Calculated properties

Compound  Space group  System  Theory  Remark  Result  lab value
CaMnSe2  I41/amd  -  LDA  -  CBM effective mass 0.50 m_0  -
WVO4  P21/c  -  PET-OMat-S (machine-learned potential)  -  polycrystalline shear modulus in the Voigt-Reuss-Hill approximation 94.88 GPa; Hill Young's modulus EH 246.7 GPa  -
CaTa2O6  P42/mnm, no. 136  -  PET-OMat-S (machine-learned potential)  -  polycrystalline shear modulus in the Voigt-Reuss-Hill approximation 77.29 GPa; Hill Young's modulus EH 201.8 GPa; c11 233.1 GPa; c12 153.6 GPa; c13 105.6 GPa; c33 373.4 GPa  -
In3AsSb2  Imm2, no. 44  -0.75% [100] uniaxial strain  MACE-MPA-0 (machine-learned potential)  -  frequency of the lowest Γ-point optical mode (negative values denote imaginary frequencies) 45.39 1/cm  -
In2AlP2As  P3m1, no. 156  -  PBE  without LO-TO splitting  ω_max(Γ) 411 1/cm  -
Sr3ZrTi2O9  P-3m1, no. 164  -  LDA  -  average volume per atom 12.2 A^3/atom  -
RbAgO  P4/nmm, no. 129  lattice fixed to that of RbKO  revPBE+D3(BJ)  -  CBM effective mass 0.52 m_0  -
Ni3Pd  Fm-3m, no. 225  -  PBE  -  net spin moment 0.54 Bohr magnetons per atom  Ni0.75Pd0.25 (alloy, Fm-3m): saturation moment per atom 0.59 μB
VNbO5  Pm, no. 6  (001) plane strained biaxially by +1.6%  PBEsol  -  directional harmonic mean hole mass ⟨1/mh*⟩⁻¹ 2.079 m_0; strain energy per atom 4.669 meV atom⁻¹; average in-plane stress (σxx + σyy)/2 (tensile > 0) 4.043 GPa  -
GaAlNP  Pmm2, no. 25  -  PBEsol  doubtful: it includes the strain energy of another functional's geometry  formation energy -0.59 eV atom⁻¹  -
GaAlCO  P3m1, no. 156  +2.4% [0001] uniaxial strain  PBEsol  -  lattice parameter a 3.265 angstrom; lattice constant c 5.146 angstrom; volumetric mass density 4.360 g cm⁻³; mean nearest-neighbour distance 1.938 angstrom; minimum first-shell distance around C 1.924 angstrom; longest center-to-vertex distance in the C coordination polyhedron 1.943 angstrom  -
Ru2CoNi  R-3m, no. 166  -  revPBE  -  theoretical energy gap 0.00 eV  -
beta′-AgZn  -  (001) plane strained biaxially by -1.5%  PBE  -  electronic DOS in a window of about ±0.2 eV centered on the Fermi energy 0.246 states/eV per atom; ⟨vF⟩ 14.64 10⁵ m/s; average in-plane stress (σxx + σyy)/2 (tensile > 0) -0.565 GPa  -
Sn2GeSi3N8  Pm, no. 6  (001) plane strained biaxially by +0.75%  HSE06@PBE  -  theoretical direct band gap 3.293 eV  -
AgCu3O2  R-3m, no. 166  -  PBEsol  doubtful  total (electronic + ionic) dielectric constant 11.2  -
Pd2GeIn  C222, no. 21  -  LAK  doubtful: it includes the strain energy of another functional's geometry  formation energy -0.11 eV atom⁻¹  -